Task: estimate the HSE03 result for trigonal Mg₄SnSiO₈ (P3m1, No. 156) (+2% [1-100] uniaxial strain, lateral dimensions fixed).
Answer: calculated smallest valence-to-conduction band gap at the same k-point 4.426 eV

Task: estimate the r²SCAN result for tetragonal BaGaGeF (P4/nmm, No. 129).
Answer: enthalpy of formation -1.86 eV/atom

Task: estimate the r²SCAN result for tetragonal perovskite strontium stannate ((001)-plane biaxial strain: -1.5%).
Answer: strain energy 5.960 meV per atom and mean in-plane stress (negative in compression) -4.580 GPa

Task: estimate the r²SCAN result for fluorite calcium fluoride ((110)-plane biaxial strain: +3%).
Answer: volume 13.9 Å³/atom
In experiments on unstrained CaF2 (Fm-3m), the volume is 13.59 Å³/atom (298 K, diffraction).

Task: estimate the r²SCAN result for monoclinic Cu₂HfSSe₂ (C2/m, No. 12) ([010] axis strained uniaxially by +1.2%).
Answer: calculated smallest valence-to-conduction band gap at the same k-point 0.987 eV

Q: What does WC give for rhombohedral HgZn₄Te₅ (R3m, No. 160) ([0001] axis strained uniaxially by +2%)?
A: The mh* (harmonic average over directions) is 0.154 m_e.

Q: What does r²SCAN give for tetragonal FeCo₅Al₄ (P4/mmm, No. 123) (at 15 GPa)?
A: The electronic density of states near the Fermi level (within about 0.2 eV) is 0.249 states/eV per atom, the spin polarization near the Fermi level is 53.45 % and the largest atomic spin magnetic moment is 2.942 Bohr magnetons.

Q: What does HSE give for tetragonal V₈Ge (I4/mmm, No. 139)?
A: The volume is 13.2 Å³/atom.

Task: estimate the GGA-PBEsol result for Pb4CdS3Se2 (I4/mmm) (-2.4% uniaxial strain along [001]).
Answer: volume 25.4 Å³/atom

Q: What does PET-OMat-S (machine-learned potential) give for Ta2Ir12AlGa (I4/mmm)?
A: The incompressibility is 288 GPa.

Q: What does HSE03+SOC give for hexagonal Hf₃Zr₃CoSb₂ (P-62m, No. 189)?
A: The calculated bandgap energy is 0.00 eV.

Q: What does PET-OMat-S (machine-learned potential) give for tetragonal MnAuIn (I4mm, No. 107)?
A: The incompressibility is 73 GPa.

Q: What does GGA-PBEsol give for cubic AuPF₆ (Fm-3m, No. 225)?
A: The electron band mass is 0.65 m_e.

Task: estimate the r2SCAN+rVV10 result for orthorhombic C₂H₆Te₂ (P2₁2₁2₁, No. 19).
Answer: volume 14.1 Å³/atom

Task: estimate the v2-sregTM result for V3S2Te4 (P3m1) (spins alternating (11-20) planes).
Answer: electronic density of states near the Fermi level (within about 0.4 eV) 0.780 states/eV per atom and largest atomic spin magnetic moment 0.721 Bohr magnetons

Task: estimate the HSEsol result for Pt5Ni3 (I-4m2).
Answer: calculated bandgap energy 0.00 eV

Q: What does GGA-PBEsol give for tetragonal YSc₂SnC (P4/mmm, No. 123)?
A: The electronic density of states near the Fermi level (within about 0.2 eV) is 0.481 states/eV per atom, the GH is 78.32 GPa, the modulus of elasticity (Hill average) is 186.6 GPa, the second-order elastic constant C11 is 221.4 GPa, the second-order elastic constant C12 is 52.47 GPa and the second-order elastic constant C13 is 34.68 GPa.

Task: estimate the revTPSS result for trigonal SrNiSO₆ (P312, No. 149).
Answer: mh* (harmonic average over directions) 2.514 m_e

Q: What does GGA-PBEsol give for orthorhombic Ba₂SiS₄ (barium thiosilicate) (Ama2, No. 40)?
A: The mh* (harmonic average over directions) is 1.253 m_e.

Q: What does PBE+U give for orthorhombic EuRe₄Ge₂ (Pnnm, No. 58)?
A: The net magnetization is 0.98 μB/atom.

Q: What does AM05 give for orthorhombic Mg₅Co₆Al (Immm, No. 71) (remark: doubtful: the result may owe much to the strain of another method's geometry)?
A: The net magnetization is 0.53 μB/atom.

Task: estimate the GGA-PBEsol result for tetragonal Na₂MgSiS₄ (I-42m, No. 121).
Answer: Debye characteristic temperature from elastic data 301.6 K

Task: estimate the rMS-RPBEl result for monoclinic Al₃GaS₄Te₂ (Cm, No. 8).
Answer: calculated smallest valence-to-conduction band gap at the same k-point 0.420 eV

Task: estimate the r2SCAN+rVV10 result for trigonal Ta₂MnS₂Se₄ (P3m1, No. 156) (ferromagnetic configuration) (remark: doubtful: it includes the strain energy of another functional's geometry).
Answer: enthalpy of formation -0.81 eV/atom

Q: What does DFT-LDA give for YbHg2P2 (P-3m1) (remark: doubtful)?
A: The electronic density of states near the Fermi level (within about 0.2 eV) is 0.041 states/eV per atom.

Q: What does MS1 give for hexagonal MgCeCu₂ (P6₃/mmc, No. 194) (remark: doubtful: it includes the strain energy of another functional's geometry)?
A: The enthalpy of formation is -0.11 eV/atom.

Task: estimate the SCC-DFTB+LJ (tight binding) result for triclinic C₃₄H₃₀N₄S₂ (P-1, No. 2) (at 4 GPa).
Answer: calculated smallest valence-to-conduction band gap at the same k-point 0.646 eV

Task: estimate the PET-OMAD-S (machine-learned potential) result for BaIn6Pb2 (P4/mmm) (remark: doubtful: it relaxed to a cell whose proportions differ from the given one's by over 8%).
Answer: volume 29.8 Å³/atom

Q: What does r²SCAN give for Sr2Au6In (Fm-3m)?
A: The volume is 23.9 Å³/atom.

Task: estimate the r²SCAN result for monoclinic Co₂Cu₅Ni₅ (C2/m, No. 12) ((001)-plane biaxial strain: +1.5%).
Answer: spin polarization near the Fermi level -60.31 %, largest atomic spin magnetic moment 2.046 Bohr magnetons, strain energy 2.964 meV per atom and mean in-plane stress (negative in compression) 2.790 GPa

Task: estimate the r2SCAN+rVV10 result for monoclinic Pb₃GeSe₄ (C2/m, No. 12).
Answer: theoretical density 6.976 g/cc, avg. NN distance rNN 2.653 Å, unit cell dimension a 13.95 Å, b lattice parameter 8.137 Å, c 9.610 Å and interaxial angle β in the conventional cell 118.1 °

Q: What does rMS-RPBEl give for tetragonal Cs₂FeBrF₆ (I4/mmm, No. 139) ([110] axis strained uniaxially by -2.4%)?
A: The calculated bandgap energy is 0.43 eV.